DFT results

SnPbO3 in Amm2, -3.6% biaxial strain in the (001) plane; GLLB-SC; electron effective mass m*: 0.34 m_e
TaAl in Cmmm; r2SCAN meta-GGA; volume: 16.6 Å³/atom
ferroelectric orthorhombic zirconium(IV) oxide; DFT (PBE); volume: 11.6 Å³/atom; vs measured: volume 11.28 Å³/atom (diffraction)
Ga2TeSe in P-3m1, -2.4% uniaxial strain along [0001]; r2SCAN+D4; volume: 27.1 Å³/atom
Zn2ClBr3, freestanding sheet; DFT (PBEsol); CBM depth below vacuum: 3.23 eV
PbFCl-type BaFI; CHGNet 0.3.0 (machine-learned potential); lowest optical phonon frequency at Γ (imaginary shown as negative): 49.38 cm-1
GeSb2Te4, sheet; rSCAN; computed energy gap: 0.49 eV
Al2Ga2P2AsSb in Cm, -1.5% biaxial strain in the (100) plane; HSE06@PBE; computed E_g^dir: 1.337 eV
SnGeSe4 in P-3m1, +2.4% uniaxial strain along [0001]; DFT-LDA; computed energy gap: 0.00 eV
GaGe2InTe5 in P3m1; optB86b-vdW; density of states N(E) averaged over approximately E_F ± 0.2 eV: 0.340 states/eV per atom
Fe2Co2N in P4/mmm, +0.8% biaxial strain in the (001) plane; DFT-LDA; density of states N(E) averaged over approximately E_F ± 0.2 eV: 1.060 states/eV per atom; DOS spin polarization near E_F: -24.48 %; largest atomic spin magnetic moment: 2.219 μ_B
cinnabar HgTe in P3121; DFT (PBEsol); lowest optical phonon frequency at Γ (imaginary shown as negative): 20.67 cm-1
VMoN2 in P-3m1, +3% uniaxial strain along [0001], other dimensions held; DFT (PBEsol); density of states N(E) averaged over approximately E_F ± 0.2 eV: 0.488 states/eV per atom; average Fermi velocity: 4.932 10⁵ m/s; E_strained − E_unstrained: 20.49 meV atom⁻¹; σ_uniaxial (tensile > 0): 23.73 GPa
strontium titanium trioxide (SrTiO3) in Pm-3m, at 20 GPa; DFT-LDA; lowest optical phonon frequency at Γ (imaginary shown as negative): 145.1 cm-1; average high-frequency dielectric constant: 6.138; orientationally averaged refractive index in the long-wavelength limit: 2.478; birefringence (n_e − n_o): 0.000; vs measured: SrTiO3 (Pm-3m) at ambient pressure: electronic permittivity 6.1 (from refractive index squared), refractive index 2.41 (visible light); SrTiO3 (phase not stated) at ambient pressure: size of the birefringence 0.001 (single crystal, 99% 18O-substituted, ferroelectric, approximate low-temperature maximum, zero field, rotating analyzer)
AgCo7O8 in R-3m, +1.5% uniaxial strain along [0001]; CHGNet 0.3.0 (machine-learned potential) (remark: doubtful: it relaxed to a cell whose proportions differ from the given one's by over 8%); volume: 10.1 Å³/atom
WMoO5 in I4mm; DFT (PBE); density of states N(E) averaged over approximately E_F ± 0.2 eV: 0.403 states/eV per atom